{"formula": "Cr1 Ir2", "sg": "P6̄2m", "case": "(101̄0) surface, film 18.5 angstroms in thickness", "xc": "BLYP", "remark": "doubtful: it includes the strain energy of another functional's geometry", "γ_surf [J m-2]": 2.0}
{"formula": "Mn4AlSnC2", "sg": "P-6m2", "case": "(11-20) surface, 5.9 Å film", "xc": "PBEsol+DMFT", "remark": "not the ground state", "largest long-lived d-shell local moment in the paramagnetic state [μB]": 2.618, "highest instantaneous on-site magnetic moment of the d electrons [μB]": 3.005}
{"formula": "Se2 Si1", "sg": "P4̄m2", "case": "2D form, layer count 1", "xc": "SCAN+rVV10", "harmonic mean of the directional hole effective masses [mₑ]": 0.523}
{"formula": "B2 Fe1", "case": "slab cut parallel to the (101̄0) plane, approximately 10 Å thick, with Ru on the outermost Fe sites", "xc": "GGA-PBEsol", "computed bandgap energy [eV]": 0.0}
{"formula": "Ga1 Hf3 Sb2 Zr3", "sg": "P6̄2m", "xc": "GGA-PBEsol", "remark": "without LO-TO splitting", "highest optical phonon frequency at Γ [1/cm]": 269}
{"formula": "O1 Sc6 Zr2", "sg": "C2/m", "case": "(100) surface, film 5.8 angstroms in thickness", "xc": "TM", "N(E) within ~0.2 eV of EF [states/eV per atom]": 1.165}
{"formula": "ordered Ba₀.₈Ca₀.₂F₂", "sg": "I4/m", "xc": "DFT-LDA", "remark": "doubtful: it includes the strain energy of another functional's geometry", "heat of formation [eV/atom]": -4.2}
{"formula": "Cd5SSe4", "sg": "I-4", "xc": "GGA-PBEsol", "electron effective mass m* [mₑ]": 0.06}
{"formula": "Co4 Cu1 Ni1", "sg": "P3m1", "case": "(112̄0) surface, film 4.9 angstroms in thickness", "xc": "HSE06 hybrid DFT", "computed bandgap energy [eV]": 0.0}
{"formula": "chalcopyrite MgSiAs2", "sg": "I-42d", "case": "Na substituting for Mg, 1 in 10", "xc": "HSE06 hybrid DFT", "computed largest energy gap near the Fermi level [eV]": 1.620, "computed E_LUMO − E_HOMO [eV]": 0.000, "observed": "undoped MgSiAs2 (I-42d): band gap = 1.83 eV"}
{"formula": "Ce1 Ge2 Rh2", "sg": "I4/mmm", "case": "(100) surface, film 6.2 angstroms in thickness", "xc": "HISS", "computed bandgap energy [eV]": 0.0}
{"formula": "Au1 Cu2 Ga1 Te4", "sg": "I4̄2m", "xc": "HSE06 hybrid DFT", "N(E) within ~0.4 eV of EF [states/eV per atom]": 0.464}
{"formula": "Cu2ZnSnS4", "sg": "I-4", "case": "Ge substituting for Zn, 1 in 4", "xc": "evGW0@r²SCAN", "remark": "doubtful: the step to a band edge, which was taken from another method's bands, may not hold here", "computed largest energy gap near the Fermi level [eV]": 0.500, "computed E_LUMO − E_HOMO [eV]": 0.500}
{"formula": "Cu3 In1 Sn4 Sr2", "sg": "C222", "case": "La_Sr, 1 out of 6", "xc": "r²SCAN+SOC", "N(E) within ~0.4 eV of EF [states/eV per atom]": 0.287}
{"formula": "As4 Ga3 In5 P4", "sg": "Cm", "case": "neutral V_Ga (site 3 of 3), 32-atom simulation cell, with respect to the elemental phases", "xc": "r²SCAN+D3(BJ)", "E_form [eV]": 4.0}
{"formula": "Co2 Cu1 Pt3", "sg": "P4/mmm", "case": "(101) surface, film 7.8 angstroms in thickness", "xc": "SevenNet-0 (machine-learned potential)", "γ_surf [J m-2]": 2.0}
{"formula": "As1 Ca2 Mg1 Sb1", "sg": "Cmc2₁", "case": "Sc_Ca (9-fold site), 1 out of 12", "xc": "PET-OMat-S (machine-learned potential)", "substitution energy [eV]": 0.6}
{"formula": "Co1 Cu1 Ni4", "sg": "P4/mmm", "xc": "SevenNet-l3i5 (machine-learned potential)", "G_VRH [GPa]": 82.56, "modulus of elasticity (Hill average) [GPa]": 218.4, "single-crystal elastic constant C11 [GPa]": 350.1, "single-crystal elastic constant C12 [GPa]": 99.65, "single-crystal elastic constant C13 [GPa]": 171.1, "single-crystal elastic constant C33 [GPa]": 262.7}
{"formula": "Mo4 Ta1 W3", "sg": "Pmmm", "case": "vanadium-on-W substitution (site 2 of 2), 1 out of 12", "xc": "r2SCAN meta-GGA", "substitution energy [eV]": -0.3}
{"formula": "As3 Rh6 Si1 Sr1", "sg": "P6̄m2", "case": "neutral As_Rh (12-fold site), 33-atom simulation cell, with respect to the elemental phases", "xc": "GGA-PBEsol", "E_form [eV]": 2.2}
{"formula": "Ga1 Rh2 V1", "sg": "P4/mmm", "case": "neutral Ga_Rh, 32-atom simulation cell, with respect to the elemental phases", "xc": "GGA-PBEsol", "E_form [eV]": 1.0}
{"formula": "Pd2InSb", "sg": "P-6m2", "case": "Ga substituting for Sb, 1 in 8", "xc": "DFT-LDA", "remark": "doubtful: it includes the strain energy of another functional's geometry", "substitution energy [eV]": 0.1}
{"formula": "Sc2 Si1 Te5 Y3", "sg": "C2/m", "xc": "r2SCAN meta-GGA", "N(E) within ~0.4 eV of EF [states/eV per atom]": 0.301, "excess enthalpy over a mechanical mixture of C2/m Sc₅SiTe₅ and C2/m Y₅SiTe₅ [meV/atom]": 11.91}
{"formula": "Ag1 Cu1 F6", "sg": "R3̄", "case": "Au_Cu, 1 out of 4", "xc": "HSE06 hybrid DFT", "computed largest energy gap near the Fermi level [eV]": 0.934, "computed E_LUMO − E_HOMO [eV]": 0.000, "cell spin magnetic moment [μB]": 2, "largest local spin magnetic moment μ_spin [μB]": 1.128}